CaLa2TiO6 (P21/c, monoclinic) / PBEsol / shortest La–neighbor distance in the first coordination shell 2.358 angstrom / d_max from La to its first coordination shell 2.945 angstrom
Ni2GeSi (Pmn21), +2% biaxial strain in the (001) plane / SevenNet-l3i5 (machine-learned potential) / strain energy 4.556 meV per atom / direction-averaged in-plane stress σip (positive for tension) 2.806 GPa
ordered Mg0.5Cd0.5C6 (P6/mmm, hexagonal), at 15 GPa / PBE / calculated energy gap 0.0 eV
alpha-GaAsO4 (P3121), -2% biaxial strain in the (0001) plane / PBE / me* 0.43 m_e
MgZnNBr (R3m), at 1 GPa / HSE06@PBE / calculated minimum direct band gap 2.573 eV
ordered Cd0.8Zn0.2S0.6Se0.4 (R3m, rhombohedral), (0001)-plane biaxial strain: +2.4%, cell clamped out of plane / r2SCAN / orientationally averaged effective hole mass (harmonic average) 0.351 m_e / strain energy 10.34 meV per atom / direction-averaged in-plane stress σip (positive for tension) 2.815 GPa
NbV3O8 (P2/m, monoclinic) / PET-OMat-S (machine-learned potential) / volume 11 Å³/atom
B2 cesium hydride, +1.5% [110]/[001] shear strain / LDA / strain energy 0.166 meV per atom / shearing stress (τ) 0.151 GPa
molybdenum mononitride (P63/mmc, hexagonal), -0.8% biaxial strain parallel to (0001) / r2SCAN / electronic density of states near the Fermi level (within about 0.2 eV) 0.359 states/eV per atom / strain energy 3.031 meV per atom / direction-averaged in-plane stress σip (positive for tension) -6.059 GPa
EuGe2-type calcium disilicide, -1.5% biaxial strain parallel to (11-20) / PBEsol / electronic density of states near the Fermi level (within about 0.2 eV) 0.209 states/eV per atom / average Fermi velocity 6.475 10⁵ m/s / direction-averaged in-plane stress σip (positive for tension) -1.793 GPa
CrB-type calcium monosilicide / PET-OMat-S (machine-learned potential) / lowest ω_opt(Γ) (< 0 if imaginary) 148.5 1/cm
zinc metasilicate (Imm2, orthorhombic), -2.4% biaxial strain parallel to (100) / PBEsol / me* 0.35 m_e
SrRu2As2 (I4/mmm, tetragonal) / PBEsol (remark: without LO-TO splitting) / maximum zone-center phonon frequency (no LO-TO splitting) 280 1/cm
ordered Sn0.5Ge0.5O2 (Cmmm, orthorhombic), constrained to the TiGeO4 lattice / PBE / calculated energy gap 2.1 eV
Ag3Sb (P-6m2) / PET-OMAD-S (machine-learned potential) / formation enthalpy 0.2 eV/atom; vs measured: Ag3Sb (Pmm2): formation enthalpy 1.13 kJ/mol (powder, EMF of galvanic cells against temperature)
TiTa2V5C4 (P3m1, trigonal), -1.5% biaxial strain parallel to (0001) / PBEsol / unit-cell edge length a 2.906 angstrom / c 18.69 angstrom / volumetric mass density 8.655 g/cm^3 / average nearest-neighbor distance 2.039 angstrom / shortest Ti–neighbor distance in the first coordination shell 2.094 angstrom / d_max from Ti to its first coordination shell 2.094 angstrom
tungsten disulfide, two-dimensional crystal, uniaxial ΔL/L0 = +1% along the in-plane direction orthogonal to a shortest lattice vector / MACE-MPA-0+D3(BJ) (machine-learned potential) / strain energy 1.346 meV per atom / uniaxial membrane stress (negative in compression) 1.484 N/m
FeB-type titanium monosilicide (Pnma, orthorhombic), +1% [001] uniaxial strain / PBE / lowest ω_opt(Γ) (< 0 if imaginary) 163.4 1/cm
BaPbTi2O6 (Pmm2, orthorhombic) / PBEsol (remark: without LO-TO splitting) / maximum zone-center phonon frequency (no LO-TO splitting) 761 1/cm
rock-salt lead telluride / GW (G₀W₀@PBE) / calculated energy gap 0.9 eV; vs measured: band gap 0.32 eV (298 K)
GdAgGe (P-62m, hexagonal) / LDA / magnetization M 2.3 μ_B/atom
molybdenum ditelluride, two-dimensional crystal, uniaxial Δa/a0 = +4.8%, with a the shortest lattice vector / Stillinger-Weber (force field) / lowest ω_opt(Γ) (< 0 if imaginary) 116.4 1/cm
ordered Sc0.75Al0.25N (R-3m, rhombohedral) / PBEsol / volume 10 Å³/atom
WHfS3Se (P3m1, trigonal) / rev-vdW-DF2 / electronic density of states near the Fermi level (within about 0.2 eV) 0.259 states/eV per atom